Calculated properties

rhombohedral Mg2GaSbO6 [R3, no. 146] was studied in r2SCAN, where its atomic volume equals 10.4 Å³ per atom. Within r2SCAN+rVV10, tetragonal RbNaS [P4/nmm, no. 129] is found to have an atomic volume of 27.2 Å³ per atom. Measurements on RbNaS (P4/nmm) find a volume of 27.78 Å³/atom (diffraction). Within HSEsol, monoclinic BiIn15Te8Se16 [Cm, no. 8] is found to have an atomic volume of 34.4 Å³ per atom. Within r2SCAN+rVV10, orthorhombic Rb3AuSn4 [Pmmn, no. 59] is found to have an atomic volume of 38.3 Å³ per atom.